DFT results

In<sub>5</sub>PAs<sub>4</sub> (I-4)
functional: MACE-MPA-0 (machine-learned potential)
Hill-averaged shear modulus G<sub>H</sub>: 22.54 GPa
E<sub>Hill</sub>: 59.70 GPa
C<sub>11</sub>: 80.83 GPa
C<sub>12</sub>: 40.72 GPa
C<sub>13</sub>: 48.03 GPa
C<sub>33</sub>: 73.94 GPa

HgNCl (P21/c), at 4 GPa
functional: GLLB-SC
direction-averaged hole mass m<sub>h</sub> (harmonic mean): 0.500 mₑ

TiSTe, freestanding sheet, biaxial strain ε<sub>∥</sub> = +2%
functional: RPBE
remark: doubtful
density of electronic states g(E) within roughly 0.2 eV on either side of the Fermi level: 0.302 states/eV per atom

zirconium hafnium indium carbide ZrHfInC (P-6m2)
functional: r2SCAN
computed band-gap energy: 0.0 eV

lanthanum palladium iron germanide LaPdFeGe<sub>2</sub> (F222), -2.4% (001) biaxial strain
functional: PBEsol
longest Ge–neighbour distance in the first coordination sphere: 2.622 angstrom
ε<sub>⊥</sub> (normal to the (001) plane): 2.771 %

lead titanium tin oxide Pb<sub>2</sub>TiSnO<sub>6</sub> (P4mm), under uniaxial strain of -3.6% in the [001] direction, other dimensions fixed
functional: PBE
direction-averaged hole mass m<sub>h</sub> (harmonic mean): 0.534 mₑ

MoWS<sub>2</sub>Se<sub>2</sub> (P3m1), biaxially strained by -3.6% in the (0001) plane, cell otherwise fixed
functional: GFN1-xTB (tight binding)
computed band-gap energy: 0.0 eV
experiment: MoWS2Se2 (alloy, P63/mmc): optical gap = 1.74 eV (nanostructure, UV-Vis absorbance)

vanadium tantalum niobium carbide VTaNbC<sub>3</sub> (P3m1)
functional: r2SCAN
formation energy: -0.6 eV per atom

SiO<sub>2</sub> (P6<sub>5</sub>22), [0001] axis strained uniaxially by +1.5%
functional: PBE
strain energy: 1.131 meV atom⁻¹
uniaxial stress (tension positive): 1.336 GPa

gallium aluminum nitride Ga<sub>2</sub>AlN<sub>3</sub> (Cm)
functional: MACE-MPA-0 (machine-learned potential)
energy relative to the Imm2 ordering: 2.176 meV atom⁻¹

cubic perovskite PbCsCl<sub>3</sub>
functional: MACE-MPA-0 (machine-learned potential)
Hill-averaged shear modulus G<sub>H</sub>: 9.86 GPa
E<sub>Hill</sub>: 25.65 GPa
C<sub>11</sub>: 45.59 GPa
C<sub>12</sub>: 9.34 GPa
C<sub>44</sub>: 6.40 GPa
polycrystalline Poisson's ratio ν (Hill average): 0.300
experiment: shear modulus = 5.67 GPa (cubic perovskite, single crystal, 323 K, isotropic Hill average from single-crystal elastic constants, ultrasonic pulse), C44 = 5.04 GPa (by ultrasound), Poisson's ratio = 0.373 (cubic perovskite, 323 K, Hill average of single-crystal constants, pulse ultrasonic elastic constants)

GaAlP2 (P3m1), -1% uniaxial strain along [11-20]
functional: PET-OMat-S+D3(BJ) (machine-learned potential)
volume per atom: 20 Å3/atom

Nb-Ta compound NbTa (P4/mmm)
functional: SCAN
volume per atom: 18 Å3/atom

cobalt nickel silicide CoNiSi<sub>4</sub> (P4/mmm)
functional: PET-OMat-S (machine-learned potential)
formation energy: -0.4 eV per atom

scandium indium oxide ScIn<sub>3</sub>O<sub>6</sub> (Cm)
functional: MACE-MPA-0 (machine-learned potential)
remark: without LO-TO splitting
ω<sub>max</sub>(Γ): 619 1/cm

Al2NAs (Pmn21), +1% uniaxial strain along [100]
functional: LDA
longest Al–neighbour distance in the first coordination sphere: 1.982 angstrom
average lateral strain: -0.276 %